Calculated properties

Task: estimate the transition-state theory on optB88-vdW//r2SCAN+rVV10 result for tricarbonyl(trimethylenemethane)ruthenium adsorbed on a full inhibitor layer of butanethiol (bound by BuSH → C4H9S* + ½ H2; 6.1 per nm²) on bare Co(0001) (1.47 nm² cell, gas at 10 Pa) (remark: not checked against measurements; with estimated vibrations).
Answer: lg θeq for molecular adsorption at 250 °C, with no reactions considered -10.8

Task: estimate the r2SCAN+rVV10 result for one Ar atom in hydrogenated amorphous silicon carbonitride (SiCN:H) with 21% H (modelled as Si46N32C26H28) (at one cell's lowest site, centred 2.22 Å from the nearest atom of the undisturbed glass, closest contact Ar to H 2.26 Å, at rest) (remark: the glass is a bond-switching model).
Answer: QTAIM charge of Ar -0.02 e, maximum host-atom displacement 0.23 angstrom and deformation energy of the glass 0.05 eV

Q: What does r2SCAN give for Al on a Ni site at the Σ7 (321)[-111] symmetric tilt grain boundary of CsCl-structured NiAl (energetically preferred site, antisite coverage of one per 0.92 nm²)?
A: The Al antisite to nearest Ni separation is 2.46 angstrom, the minimum Al-Al interatomic distance measured from the antisite atom is 2.51 angstrom and the atomic volume of the Al antisite from Voronoi tessellation is 14.2 Å³.

Task: estimate the RPBE//r2SCAN+rVV10 result for the etch step *TiCl2 + *Cl → TiCl3(g) (the Ti is an adatom, and takes Cl from the terrace) on (0001) surface of titanium carrying 0.8 Cl per nm² on the terrace (cell area 1.19 nm²) (remark: not checked against measurements; its electronic state is in doubt; other bonds change too; r2SCAN+rVV10's magnetism here may be an artefact).
Answer: reaction energy with the products still adsorbed 0.17 eV

Task: estimate the ωB97M-V//ωB97X-D3(BJ) result for SiHI⁻ formation by electron attachment to gas-phase SiHFI with loss of a neutral fluorine atom (remark: not checked against measurements).
Answer: thermochemical threshold at 0 K 3.52 eV

Q: What does r2SCAN+rVV10//rev-vdW-DF2 give for CH3CHCH* ⟶ CH2CHCH* + H* at the Si-terminated (011) facet of PtSi (lattice constants b < a < c) (remark: the same calculation in rev-vdW-DF2 missed its lab check)?
A: The activation energy from the adsorbed reactant is 0.81 eV.

Q: What does PBEsol give for Mo5Ge3 (I4/mcm) (r²SCAN geometry)?
A: The ballistic-limit conductance per cross-sectional area, current crossing the (001) plane is 0.501 ×10¹⁵ S/m², the ballistic-limit conductance per cross-sectional area, current crossing the (100) plane is 0.438 ×10¹⁵ S/m², the ballistic-limit conductance per cross-sectional area, current crossing the (110) plane is 0.408 ×10¹⁵ S/m², the ballistic-limit conductance per cross-sectional area, current crossing the (101) plane is 0.485 ×10¹⁵ S/m² and the ballistic-limit conductance per cross-sectional area, current crossing the (111) plane is 0.474 ×10¹⁵ S/m².

Task: estimate the r2SCAN-D4//ωB97X-D3(BJ) result for the gas-phase silylation Cu(acac)2 + Si2H6 → Cu(SiH3)(acac) + SiH3OC(CH3)(CHC(CH3)(O)) (acac: acetylacetonate) (remark: not checked against measurements).
Answer: enthalpic barrier at 298 K from infinitely separated reactants along the doublet reaction path 107.2 kJ mol⁻¹

Task: estimate the transition-state theory on optB88-vdW//r2SCAN+rVV10 result for the reaction O-[C4H12NSi]* + HfCl4 → O-HfCl3* + [C4H12NSi]Cl at a full inhibitor layer of bis(dimethylamino)dimethylsilane (bound by SiMe2(NMe2)2 + H* → SiC4H12N* + C2H7N; 1.4 per nm²) on Cu2O(100) with a bridging OH density of 5.6 nm⁻², as a model of the native oxide on Cu (in-plane cell area 1.43 nm², pressure of the gas 10 Pa) (remark: not checked against measurements; with estimated vibrations).
Answer: lg(r_net / s⁻¹) per site, competing pathways excluded, T = 150 °C -10.9, lg(r_net / s⁻¹) per site, competing pathways excluded, T = 250 °C -6.5 and lg(r_net / s⁻¹) per site, competing pathways excluded, T = 350 °C -5.0

Q: What does scalar-relativistic ωB97M-V give for a pair of neutral Ar and Pd atoms in vacuum (lowest-lying state found, measured from the free-atom dissociation limit) (remark: not checked against measurements)?
A: The interatomic potential at 0.6 Å is 862.3 eV, the interatomic potential at 0.7 Å is 519.0 eV, the interatomic potential at 0.8 Å is 306.4 eV, the interatomic potential at 0.9 Å is 184.4 eV, the interatomic potential at 1 Å is 114.7 eV and the interatomic potential at 1.1 Å is 73.56 eV.

Q: What does ωB97M-V//ωB97X-D3(BJ) give for the gas-phase dissociative electron attachment e⁻ + OEt → MeCHO + H⁻ (parent molecule: ethoxyl radical) (remark: not checked against measurements; a structure keeps a stray imaginary mode)?
A: The thermochemical threshold at 0 K is -0.04 eV.

Q: What does HSE06-D3(BJ)//r2SCAN+rVV10 give for the etch step (*Ge)(*Si)SiCl2 + HCl(g) → (*Si)SiCl3 + *GeH (HCl breaking the Si-Ge back bond; once the site has reacted with 1 HCl) on Si0.5Ge0.5(100)-(2×1), with one Cl on each dimer atom (1.22 nm² cell) (remark: not checked against measurements; includes the strain of a crowded layer; one random arrangement of the alloy; other bonds change too)?
A: The E(product) − E(separated reactants) is 0.83 eV.

Task: estimate the PBEsol result for barium monogermanide (BaGe) (Cmcm) (geometry optimized at the r²SCAN level, axis convention c < a < b).
Answer: ballistic-limit conductance per cross-sectional area, current crossing the (001) plane 0.191 ×10¹⁵ S/m², ballistic-limit conductance per cross-sectional area, current crossing the (100) plane 0.128 ×10¹⁵ S/m², ballistic-limit conductance per cross-sectional area, current crossing the (010) plane 0.0710 ×10¹⁵ S/m², ballistic-limit conductance per cross-sectional area, current crossing the (110) plane 0.126 ×10¹⁵ S/m², ballistic-limit conductance per cross-sectional area, current crossing the (101) plane 0.172 ×10¹⁵ S/m² and ballistic-limit conductance per cross-sectional area, current crossing the (011) plane 0.183 ×10¹⁵ S/m²

Q: What does r2SCAN+rVV10 give for the etch step (*O)3SiCl + HF(g) → (*O)3SiF + HCl(g) (HF replacing Cl) on hydroxylated (101) face of α-cristobalite (SiO2) bearing 4.9 Q³ silanols per nm² (in-plane cell area of 1.63 nm²)?
A: The r(Si–F) (newly formed bond, product) is 1.58 angstrom.

Task: estimate the r2SCAN result for amorphous Si3N4 with one added Cu atom (in charge state +1, mean value across supercells) (remark: not checked against measurements; a learned potential made the glass; the guest binds to a flaw of the glass in some cells).
Answer: diffusion barrier for 10 Å of travel starting at the global-minimum site 2.55 eV

Q: What does PBEsol + Boltzmann transport with a constant relaxation time give for Mg2Ru5B4 (Pbam) (r2SCAN structure, axes c < a < b) (remark: the same calculation in r2SCAN missed its lab check on Hall coefficients for a constant mean free path; a component's sign depends on the scattering that is assumed; so anisotropic that a polycrystal's value can lie far from the mean)?
A: The weak-field ordinary Hall coefficient at 295 K with the magnetic field along the a axis is 4.09 ×10⁻¹⁰ m³/C, the weak-field ordinary Hall coefficient at 295 K with the magnetic field along the b axis is 4.81 ×10⁻¹⁰ m³/C, the initial slope dρ_H/dB of the ordinary Hall resistivity at 295 K for B ∥ c (negative if electron-like) is 0.872 ×10⁻¹⁰ m³/C and the ordinary Hall effect (OHE) coefficient averaged over orientations at 295 K (weak field, negative for electrons) is 3.26 ×10⁻¹⁰ m³/C.

Task: estimate the r2SCAN result for ZrIrSn (P-62c).
Answer: lattice parameter along the a axis 7.343 angstrom and c lattice constant 7.408 angstrom
Measurements on it find a = 7.321, c = 7.322 Å (single crystal, single-crystal X-ray diffraction).

Q: What does r2SCAN give for a Zn atom (neighbours O at 1.95, 1.96, 1.97 and 2.07 Å; nearest metal Zn at 2.93 Å; 2.36 Å from the defect) at an O vacancy (charge +2; the missing O was bonded to 2 In and 2 Zn; nearest metals In at 2.2 Å, Zn at 2.3 Å, Zn at 2.4 Å, In at 2.5 Å and In at 3.4 Å) in a-In–Ga–Zn–O with cation ratio In:Ga:Zn = 4:2:3 (remark: such values missed their lab check; a learned potential made the glass)?
A: The C_Q(⁶⁷Zn) is 37.2 MHz and the electric-field-gradient (EFG) asymmetry η is 0.10.

Q: What does B2GP-PLYP-D3(BJ)//ωB97X-D3(BJ) give for gaseous InH2(OSiMe3) (name: dihydrido(trimethylsiloxo)indium) (remark: not checked against measurements)?
A: The VIE is 9.80 eV, the IP_ad is 8.61 eV, the E(neutral) − E(anion) with both at the neutral equilibrium geometry is 0.19 eV, the adiabatic EA is 0.83 eV and the first VDE of the corresponding monoanion is 1.82 eV.

Q: What does ωB97M-V/C-PCM//B3LYP-D4 give for the aqueous cleavage of the Si-O bond of SiF3-OSi(CH3)3 (a cluster model of a silylated oxide or low-k film) by acid hydrolysis with H3O⁺ (3 extra explicit H2O, [etchant] = 1 M, associative pathway) (remark: this method missed its lab check)?
A: The overall free-energy barrier ΔG‡ (25 °C, largest climb from the reactants or any earlier minimum) is 92.3 kJ mol⁻¹ and the lg(k/s⁻¹) per bond from Eyring theory at 25 °C and c(etchant) = 1 mol/L is -3.4.

Q: What does LAK on r2SCAN geometries give for an O atom (bonded to 2 In and 1 Ga; 3.09 Å from the defect) at an O vacancy (charge 0; the missing O was bonded to 2 In and 1 Ga; nearest metals In at 1.4 Å, Ga at 1.7 Å, In at 2.2 Å, Ga at 3.7 Å and Ga at 3.7 Å) in amorphous InGaZnO4 (remark: such values missed their lab check; a learned potential made the glass)?
A: The ¹⁷O quadrupolar coupling constant C_Q is 4.72 MHz.

Q: What does rev-vdW-DF2 give for a (1 1 0) slab of trimolybdenum silicide (Mo3Si) (Pm-3n) (outer planes as cut: Mo2/Mo2/Mo2/Si2 at depths of 0.0/0.9/1.7/2.6 Å) (remark: not checked against measurements)?
A: The surface energy γ (at mid-range chemical potentials) is 3.60 J/m², the surface energy γ (Si-poor limit) is 3.49 J/m² and the surface energy γ (Si-rich limit) is 3.72 J/m².

Task: estimate the PBEsol + Boltzmann transport result for Si-terminated C54 TiSi2(010) with one adsorbed N atom per cell (cut with its top layer 0.72 Å above the next (Ti) layer, 163 Å² surface cell, with a the shortest axis and c the longest) (remark: the same calculation in r2SCAN missed its lab check on pure metals; the bare face reconstructs in this cell).
Answer: diffuse scattering fraction 1 - p (0 for specular scattering) 0.650, current-direction-averaged slope of film resistivity versus inverse thickness per surface, thick-film limit 12.60 μΩ cm nm, Δρ·d per surface, thick-film limit, I ∥ [100] 11.04 μΩ cm nm, Δρ·d per surface, thick-film limit, I ∥ [001] 14.23 μΩ cm nm, diffuse scattering cross section per defect 37.2 Å² and defect-induced increase in the resistivity-thickness product, scaled to a defect density of 1 nm⁻² 7.21 μΩ cm nm

Task: estimate the ωB97M-V//ωB97X-D3(BJ) result for gaseous RuCl3(NH2) (name: amidotrichlororuthenium).
Answer: relative electronic energy of the triplet (singlet = 0) 0.30 eV